We ran r²SCAN+D3(BJ) on Sb2S2Se in R-3m (under biaxial strain of -1.5% in the (0001) plane) (remark: doubtful) and found that its elastic strain energy is 3.879 meV/atom. We ran HSEsol on hafnium(IV) nitride (Hf3N4) in R-3m and found that its calculated min. direct gap is 2.444 eV. When Hf3N4 (cubic (c-Hf3N4), I-43d) is measured, the band gap is 1.8 eV. When Mn2ReFeB4 in Pm is calculated with PBEsol+SOC, the electronic DOS in a window of about ±0.4 eV centered on the Fermi energy is 0.598 states/eV per atom, the highest spin moment of any atom is 2.194 μB and the maximum on-site orbital magnetic moment (absolute value) is 0.066 μB. We ran r²SCAN on A15 Cr3Pt (at 3 GPa) and found that its lowest Γ-point phonon frequency excluding acoustic modes (imaginary reported as negative) is 83.38 cm-1. We ran GGA-PBEsol on ordered Sn0.25Si0.75 in Cmcm (under biaxial strain of -2% in the (001) plane) and found that its electronic DOS in a window of about ±0.2 eV centered on the Fermi energy is 0.148 states/eV per atom, its elastic strain energy is 8.819 meV/atom and its half-trace of the in-plane stress tensor (compression negative) is -2.856 GPa. We ran r²SCAN on Ba2BiSbO6 in C2/m (+2% strain applied along the [100] axis) and found that its lowest Γ-point phonon frequency excluding acoustic modes (imaginary reported as negative) is -39.66 cm-1, its ε∞ (isotropic average) is 4.916 and its orientationally averaged refractive index in the long-wavelength limit is 2.217. When aluminium phosphide (AlP) in P4_2/mnm (under biaxial strain of +1.5% in the (100) plane) is calculated with GGA-PBEsol, the volume per atom is 22 A^3/atom. We ran r²SCAN on HfNbRu2N4 in P3m1 and found that its electronic DOS in a window of about ±0.2 eV centered on the Fermi energy is 0.403 states/eV per atom. We ran PET-OMAD-S (machine-learned potential) on Y2TaVO8 in I-4m2 and found that its shear modulus (VRH average) is 46.37 GPa, its Young's modulus E in the Hill approximation is 124.7 GPa, its Γ-point frequency of the computational cell's topmost phonon branch is 923.4 cm-1, its mixing enthalpy with respect to I41/amd YVO4 and I41/amd YTaO4 is 2.903 meV/atom, its νH is 0.345 and its aggregate compressional wave velocity VP is 6.027 km s⁻¹. We ran GGA-PBEsol on Ba3MgO in Pm-3m (under biaxial strain of -2% in the (001) plane) and found that its electronic DOS in a window of about ±0.2 eV centered on the Fermi energy is 0.959 states/eV per atom, its elastic strain energy is 2.358 meV/atom and its half-trace of the in-plane stress tensor (compression negative) is -0.684 GPa. When LiCuAl2Te4 in I-4 is calculated with MS0, the volume per atom is 28 A^3/atom. When Sr3Al in P4/mmm is calculated with PET-OMAD-S (machine-learned potential), the lowest Γ-point phonon frequency excluding acoustic modes (imaginary reported as negative) is 56.52 cm-1. When Al3AsSb2 in P-4m2 is calculated with r²SCAN, the lowest Γ-point phonon frequency excluding acoustic modes (imaginary reported as negative) is 51.98 cm-1, the average lattice thermal conductivity at room temperature is 37.98 W/m·K, the lattice thermal conductivity perpendicular to the c axis at room temperature is 43.37 W/m·K, the lattice thermal conductivity κL along c at room temperature is 27.19 W/m·K and the κl,avg (300 K, no isotope scattering) is 39.08 W/m·K. We ran GGA-PBEsol on InGa2BAs2P2 in Cm and found that its volume per atom is 20 A^3/atom. We ran r²SCAN on InBiS2 in R3m and found that its enthalpy of formation is -0.4 eV atom⁻¹. We ran GGA-PBEsol on Ca2PI in R-3m and found that its bulk modulus B is 37 GPa. We ran HSE on Y2HfAs3 in P-3m1 (remark: without LO-TO splitting) and found that its highest phonon wavenumber at q = 0 (without LO–TO splitting) is 227 cm-1. When Zr2N in Pnnm is calculated with LDA, the electronic DOS in a window of about ±0.4 eV centered on the Fermi energy is 0.539 states/eV per atom. When ZrSnPtSe6 in Cm is calculated with r²SCAN+D3(BJ), the lowest Γ-point phonon frequency excluding acoustic modes (imaginary reported as negative) is 52.47 cm-1. We ran GGA-PBEsol on ordered Mg0.2Zn0.8Te0.8S0.2 in I-4 and found that its calculated min. direct gap is 1.444 eV. When TiMoNbIr in F-43m is calculated with GGA-PBEsol, the elastic-constant Debye temperature TD is 402.2 K. We ran revTPSS on diamond-structure metallic lead and found that its volume per atom is 42 A^3/atom. Experimentally, Pb (Fm-3m) has a volume of 30.32 Å³/atom (diffraction). We ran GGA-PBEsol on ZrTiAu in I4mm and found that its bulk modulus B is 139 GPa. When Zn3STe2 in P-3m1 is calculated with MS-B86bl, the volume per atom is 21 A^3/atom.